Computed values

Q: What does DFT (r2SCAN) give for Ba7Hf6TiO21 [No. 148]?
A: The high-frequency dielectric constant ε_∞ is 4.53, the frequency of the lowest Γ-point optical mode is 76 cm-1, the highest zone-centre vibrational frequency including the LO shift is 782 cm-1 and the average frequency ω_avg of the polar lattice vibrations is 127 cm-1.

Q: What does DFT (r2SCAN) give for Ra2GaPN4 [No. 82]?
A: The atomic volume is 16 Å³/atom.

Task: estimate the r²SCAN+rVV10 result for Ba2InSbSe5 [Cmc21].
Answer: calculated bandgap 1.1 eV
As measured, Ba2InSbSe5 (Cmc21) has a band gap of 1.92 eV (powder).

Q: What does r²SCAN+rVV10 give for KAuBr3 [No. 12]?
A: The ρ_calc is 5.04 g/cm³, the formation energy ΔE_cp relative to the most competing phases is 11 meV per atom and the atomization energy per atom is 2.76 eV atom⁻¹.

Task: estimate the r²SCAN+rVV10 result for Sn2SeBr2 [P21/m].
Answer: net spin moment 0.0 μB per atom

Q: What does DFT (r2SCAN) give for CsRb(BH4)2 [No. 166]?
A: The net spin moment is 0.0 μB per atom.

Q: What does r²SCAN, for the best-conducting or the mean polarisation give for ThBi [Pm-3m] (remark: above a zero of ε1 at 0.59 eV that is too damped to count)?
A: The energy ħω_pl of the lowest plasma resonance (highest-conductivity or mean polarisation) is 8.47 eV.

Task: estimate the hybrid DFT (HSE06) result for Cs2LiScCl6 [No. 225].
Answer: calculated bandgap 5.4 eV

Task: estimate the HSE06, of the electrons alone, at long wavelengths result for SbCN3 [No. 167].
Answer: optical anisotropy Δn 0.406 and n 2.539

Q: What does r²SCAN, of the electrons alone, at long wavelengths give for Be7SiN6 [No. 31]?
A: The n is 2.092 and the optical anisotropy Δn is 0.108.

Q: What does r²SCAN, of the electrons alone, at long wavelengths give for K2PtS2 [No. 71]?
A: The n is 2.229 and the optical anisotropy Δn is 0.845.

Task: estimate the DFT (r2SCAN) result for BaBi2Nb2O9 [I4/mmm].
Answer: ρ_calc 7.67 g/cm³, formation energy ΔE_cp relative to the most competing phases 21 meV per atom and atomization energy per atom 5.67 eV atom⁻¹

Task: estimate the LDA against the same mixture result for Fe2RuAl [F-43m] (compare: mixture).
Answer: LDA decomposition energy (compound minus competing-phase mixture) 203 meV per atom

Q: What does r²SCAN+rVV10 give for RbN4Br [I4/mmm]?
A: The net spin moment is 0.0 μB per atom.

Task: estimate the Boltzmann transport at a constant relaxation time (r²SCAN's bands fitted to HSE06's, with spin-orbit coupling) result for KNa2Cu3As2 [R-3m] (temperature: 600, bands: hse06, doping: 20).
Answer: S (n-type, 10²⁰ cm⁻³, 600 K, constant τ) -224 μV/K, conductivity effective mass at an electron concentration of 10²⁰ cm⁻³ and 600 K 0.33 mₑ, complexity factor (n-type, 10²⁰ carriers/cm³, 600 K) 7.5, n-type PF_max (600 K, τ = 10 fs) 48.5 μW/(cm K²), (S²σ)_max for electron doping along the highest-PF axis (CRTA, τ = 10 fs, T = 600 K) 66.6 μW/(cm K²) and ratio of the maximum n-type power factor along the best axis to the worst-axis power factor at the same carrier concentration and 600 K 5.4

Q: What does DFT (r2SCAN) give for wurtzite ZnO [P63mc]?
A: The electron band mass is 0.20 mₑ.
Experiment gives it an electron mass of 0.3 m_e.

Task: estimate the hybrid DFT (HSE06) result for SbSiTe3 [R-3].
Answer: calculated bandgap 0.9 eV
When SbSiTe3 (R-3) is measured, the band gap is 0.6 eV (powder, optical absorption edge).

Q: What does r²SCAN+rVV10 give for In13N3 [R3m]?
A: The calculated bandgap is 0.0 eV.

Task: estimate the r²SCAN+rVV10 result for Rb2AgBr3 [Pnma].
Answer: net spin moment 0.0 μB per atom

Q: What does DFT (r2SCAN) give for Pd2AuIn [No. 139]?
A: The ρ_calc is 13.08 g/cm³, the formation energy ΔE_cp relative to the most competing phases is 15 meV per atom, the atomization energy per atom is 3.97 eV atom⁻¹ and the DOS(E_F) is 0.27 per eV per atom.

Task: estimate the DFT (r2SCAN) result for Li9Hg [No. 166].
Answer: hyperbolic window width ΔE 0.00 eV, C* 3, CIELAB lightness 96, a* (CIE 1976 L*a*b*) -2, yellowness (b*) 3 and lowest plasma energy ħω_p over all polarisations 5.43 eV

Q: What does r²SCAN+rVV10, averaged at 300 K give for LiYCu4Te4 [P2/m]?
A: The mean hole effective mass m_h* is 0.38 mₑ.

Task: estimate the DFT (PBEsol) result for ordered ThSb0.5As0.5 [No. 166].
Answer: calculated bandgap 0.0 eV

Task: estimate the PBEsol, at 300 K with vibrations result for ZnHf(BO3)2 [R-3].
Answer: PBEsol volume at room temperature including vibrational effects 9.90 Å³/atom